Compound & Symmetry & System & Functional & Remark & Result & experiment \\
\hline
ordered SrSe$_{0.25}$Te$_{0.75}$ & Cmmm & uniaxial [100] strain of -2.4% & GLLB-SC & doubtful & electron effective mass 0.37 m₀ & - \\
beryllium zinc mercury telluride BeZnHg3Te5 & Pm & -3% (001) biaxial strain & HSE06 & - & calculated minimum vertical band gap 0.718 eV; E$_{strain}$ 14.57 meV atom⁻¹; half-trace of the in-plane stress tensor (compression negative) -2.598 GPa & - \\
SiO2 & P6322 & - & MACE-MPA-0 (machine-learned potential) & - & average volume per atom 16 Å^3/atom & SiO2 (P3121): volume = 12.58 Å³/atom (diffraction) \\
HfCo$_{2}$Sn & Fm$\bar{3}$m & at the lattice parameters of TiCo$_{2}$Sn & PBEsol & - & total magnetic moment per atom 0.4 μB/atom & HfCo2Sn (Fm-3m): net moment = 0.502 μB/atom (or 2.15 when corrected for impurity phases, extrapolated to 0 K, by SQUID magnetometry, on an arc-melted, annealed sample) \\
Ga2Al4N3P3 & Cm & - & PET-OMAD-S (machine-learned potential) & - & B$_{0}$ 118 GPa & - \\
Ti$_{3}$Nb$_{3}$Pb$_{2}$ & R32 & - & r2SCAN & - & D(E) averaged from about 0.2 eV below to about 0.2 eV above E$_{F}$ 1.174 states/eV per atom; spin polarization P close to the Fermi level 7.47 %; max. atomic spin moment m$_{s}$ 0.451 Bohr magnetons & - \\
BaMgAu & P$\bar{6}$2m & uniaxial [11$\bar{2}$0] strain of -1.5% & r2SCAN & - & calculated bandgap 0.0 eV & - \\
Hf$_{4}$Fe$_{3}$Pt & P4/mmm & - & LDA & - & ΔH$_{f}$ -0.6 eV per atom & - \\
NbSiC2 & P3m1 & - & TPSS & - & D(E) averaged from about 0.4 eV below to about 0.4 eV above E$_{F}$ 0.384 states/eV per atom & - \\
La$_{3}$HfN$_{2}$ & I4/mmm & - & WC & - & D(E) averaged from about 0.2 eV below to about 0.2 eV above E$_{F}$ 0.885 states/eV per atom & - \\
Hf$_{4}$CoP & P4/mcc & uniaxial [001] strain of -2.25% & LAK & - & D(E) averaged from about 0.4 eV below to about 0.4 eV above E$_{F}$ 0.855 states/eV per atom & - \\
LiCrTe$_{2}$ & P$\bar{3}$m1 & spiral order, spins rotating in 120° steps & LDA & - & max. atomic spin moment m$_{s}$ 2.996 Bohr magnetons; E − E(FM start) -1.772 meV per Cr atom & LiCrTe2 (P-3m1): ordered moment = 2.36 μB (for Cr, 4 K, neutron powder diffraction) \\
Cu$_{2}$HgSiSeTe$_{3}$ & P1 & - & PET-OMAD-S (machine-learned potential) & - & ΔH$_{f}$ 0.0 eV per atom & - \\
CaP2GeO6 & R-3 & on the lattice of CaB2GeO6 & HSE06 & doubtful: the cells may be in different spin or electronic states, so their differences needn't come from the stated change & calculated bandgap 4.9 eV & - \\
HfTiMo2Si4 & Pmm2 & at 1.5 GPa & PET-OMat-S (machine-learned potential) & - & average volume per atom 15 Å^3/atom & - \\
Ba$_{2}$HfO$_{4}$ & I4/mmm & - & PBEsol & - & C33 207.4 GPa; C44 45.61 GPa; ν (Hill average) 0.282; polycrystalline P-wave velocity 5.239 km/s; transverse sound velocity v$_{t}$ of the polycrystalline aggregate 2.885 km/s; θ$_{D}$ from the mean sound velocity 377.7 K & - \\
MgReS$_{4}$ & Cmmm & - & TPSS & - & total magnetic moment per atom 0.1 μB/atom & - \\
Sr$_{2}$Fe$_{2}$BiPN & Cm & - & PET-OMat-S (machine-learned potential) & - & B$_{0}$ 39 GPa & - \\
magnesium indium oxide (MgIn$_{2}$O$_{4}$) & Cmce & - & HSE06 & - & average volume per atom 12 Å^3/atom & - \\
Co$_{3}$Ni$_{3}$Pt$_{2}$ & Pmmm & - & PBEsol & - & average volume per atom 12 Å^3/atom & - \\
GeSi5C6 & P-4m2 & on the lattice of SnSi5C6 & HSE06 & - & calculated minimum vertical band gap 2.302 eV & - \\
Cs2CdPH & P21/m & - & PET-OMat-S (machine-learned potential) & - & average volume per atom 34 Å^3/atom & - \\
CsAgS$_{3}$ & C2/c & biaxial ε$_{∥}$ = +2%, (001) plane & r2SCAN & doubtful & hole conductivity effective mass (directional harmonic mean) 2.156 m₀ & - \\
Cd$_{4}$SnSe$_{5}$ & I4/mmm & uniaxial [110] strain of -0.75% & PBEsol & - & D(E) averaged from about 0.2 eV below to about 0.2 eV above E$_{F}$ 0.175 states/eV per atom; E$_{strain}$ 0.487 meV atom⁻¹; uniaxial stress σ (positive in tension) -0.763 GPa & - \\
C$_{8}$H$_{4}$N$_{2}$ & P2$_{1}$/c & - & SCAN0 & - & calculated bandgap 5.2 eV & - \\
LiSnNO & Pmmn & on the lattice of LiTiNO & HSE06 & - & calculated bandgap 3.6 eV & - \\
CrGeAl$_{2}$ & I4/mmm & shear strain of +5.4% between the [100] and [001] directions & MACE-MPA-0 (machine-learned potential) & - & E$_{strain}$ 9.239 meV atom⁻¹; τ 3.878 GPa & - \\
Pb4ZnS4Se & R3m & - & PBEsol & - & ΔH$_{f}$ -0.4 eV per atom & - \\
Cu$_{2}$InAlSe$_{4}$ & Aem2 & - & PBEsol & - & calculated bandgap 0.0 eV & - \\
strontium pyroantimonate (Sr$_{2}$Sb$_{2}$O$_{7}$) & Cmcm & - & MACE-MPA-0+D3(BJ) (machine-learned potential) & - & Voigt–Reuss–Hill shear modulus 66.03 GPa; modulus of elasticity (Hill average) 167.4 GPa; ν (Hill average) 0.268; polycrystalline P-wave velocity 6.104 km/s; transverse sound velocity v$_{t}$ of the polycrystalline aggregate 3.439 km/s; θ$_{D}$ from the mean sound velocity 468.7 K & - \\
Fe$_{4}$CoGa$_{5}$ & P4/mmm & biaxial ε$_{∥}$ = -1%, (001) plane & PBEsol+DMFT & - & highest long-lived on-site d-electron moment in the paramagnetic (PM) phase 0.716 Bohr magnetons; largest instantaneous d-shell magnetic moment 1.812 Bohr magnetons; quasiparticle mass renormalization 1.800 & - \\
MgHg3Se3Te & P3m1 & +3% biaxial strain in the (11-20) plane & MS0 & - & E$_{strain}$ 11.46 meV atom⁻¹; half-trace of the in-plane stress tensor (compression negative) 2.122 GPa & - \\